Calculated properties

| Compound | Space group | Case | Theory | Remark | Atomic volume [Å³ per atom] | measured |
|---|---|---|---|---|---|---|
| CuHf | Pm-3m | - | DFT (PBE) | - | 17 | - |
| Cd3SeTe2 | P3m1 | - | Stillinger-Weber (force field) | - | 32 | - |
| BiO2 | P42/mnm | +1.2% uniaxial strain along [001] | DFT (r2SCAN) | - | 15 | unstrained BiO2 (P21/m): volume = 23.80 Å³/atom (298 K, diffraction) |
| HfO8Si3 | C2 | at 9 GPa | DFT (PBEsol) | - | 9 | - |
| N2TiW | Pmm2 | - | BLYP | - | 10 | - |
| AlTiW | P-6m2 | at 2.5 GPa | DFT (PBE) | - | 16 | - |
| zinc-blende CdTe | F-43m | +3% biaxial strain in the (111) plane | PET-MAD-S 1.6+D3(BJ) (machine-learned potential) | - | 36 | unstrained CdTe (F-43m): volume = 34.01 Å³/atom (diffraction) |
| SnMgO2 | Pm | - | DFT (PBE) | - | 17 | - |
| high quartz (O2Si) | - | - | DFT (LDA) | - | 13 | volume = 13.23 Å³/atom (diffraction) |
| GaInAs2 | P3m1 | - | PET-OMAD-S (machine-learned potential) | - | 25 | - |
| Br2CdHgI2 | P-4m2 | - | MACE-MPA-0+D3(BJ) (machine-learned potential) | - | 37 | - |
| Cl2CuLi | R3m | at 1.5 GPa | DFT (PBE) | - | 20 | - |
| CoNi3 | I4/mmm | - | DFT (PBEsol) | - | 10 | - |
| CPTi4 | I-4m2 | - | DFT (PBEsol) | - | 15 | - |
| MgO4Zn3 | P3m1 | - | MACE-MPA-0 (machine-learned potential) | - | 12 | - |
| Ti4C3N | Pm-3m | - | DFT (PBEsol) | - | 10 | - |
| Hf3PbSe8 | Cmmm | -0.75% uniaxial strain along [010] | SevenNet-l3i5 (machine-learned potential) | - | 28 | - |
| Co3Ni3PtW | P-4m2 | - | DFT (PBEsol) | - | 12 | - |
| Ge9Si3Sn4 | P3m1 | +3% uniaxial strain along [0001] | GFN1-xTB (tight binding) | - | 26 | - |
| O2SeSnTi | Pmm2 | - | SevenNet-0 (machine-learned potential) | doubtful: it relaxed to a cell whose proportions differ from the given one's by over 8% | 18 | - |
| KLiMn2O4 | Pmm2 | - | SevenNet-0 (machine-learned potential) | - | 13 | - |
| AlGaLa2O6 | P4/mmm | at 2.5 GPa | PET-MAD-S 1.6 (machine-learned potential) | - | 11 | - |
| C2Cs2Pd | P-3m1 | - | DFT (r2SCAN) | - | 29 | volume = 29.02 Å³/atom (diffraction) |
| Al2AsP | R3m | at 6 GPa | DFT (PBEsol) | - | 20 | - |
| orthorhombic antiperovskite AsCa3N | - | +1.5% biaxial strain in the (010) plane | PET-MAD-S 1.6 (machine-learned potential) | - | 22 | unstrained AsCa3N (Pnma): volume = 21.59 Å³/atom (diffraction) |
| Au2ClI5Rb2 | Cm | -3% biaxial strain in the (100) plane | PET-OMat-S (machine-learned potential) | - | 41 | - |
| As3BiGa4 | Pmm2 | +1.5% biaxial strain in the (001) plane | SevenNet-0 (machine-learned potential) | - | 26 | - |
| AsBrCd2 | R3m | - | PET-OMat-S+D3(BJ) (machine-learned potential) | - | 31 | - |
| GeMg4O8Si | P3m1 | - | DFT (PBEsol) | - | 11 | - |
| BiI6K2Li | Fm-3m | - | PET-OMAD-S (machine-learned potential) | - | 41 | - |
| GeSi | I-4m2 | - | DFT (PBEsol) | - | 17 | - |
| SiGe5Sb8 | Pm | - | DFT (PBE) | - | 32 | - |